PBEsol run on rhombohedral MgCdS₂(112̄0) surface (R3m), film thickness 8.1 Å finished: ionization energy = 6.30 eV
r2SCAN run on tetragonal Al₅P₄As (I4̄), neutral Al interstitial (Alᵢ), supercell size: 40 atoms finished: calculated largest E_g near the Fermi energy = 1.714 eV, calculated gap between the highest occupied and lowest unoccupied levels = 0.000 eV
rev-vdW-DF2 run on monoclinic WMo₅(1 0 0) surface (C2/m), film thickness 15.4 Å (remark: doubtful: it includes the strain energy of another functional's geometry) finished: E_surf = 3.33 J m-2
r2SCAN run on cubic gold (Au) (Fm3̄m) finished: K_0 = 154 GPa; vs observed: bulk modulus 167 GPa (fcc, ultrasonic)
LDA run on monoclinic YInGe₂O₇ (C2) finished: formation enthalpy = -2.40 eV/atom
PBEsol run on orthorhombic GeSiO₄ (Cmmm), neutral Ge vacancy (VGe), supercell size: 24 atoms (remark: doubtful: the moment doesn't fit the electron count, so bands are partly filled on this k-mesh) finished: net magnetic moment of the simulation cell (spin only) = 3.372 Bohr magnetons, highest spin moment of any atom = 0.620 Bohr magnetons
PBE run on cubic indium nitride(1 1 0) surface, film thickness 10.6 Å finished: ionization energy = 5.14 eV
SevenNet-l3i5 (machine-learned potential) run on cubic BaSr₃Sn₄O₁₂ (Im3̄m) finished: maximum phonon frequency at Γ (simulation cell) = 721.4 1/cm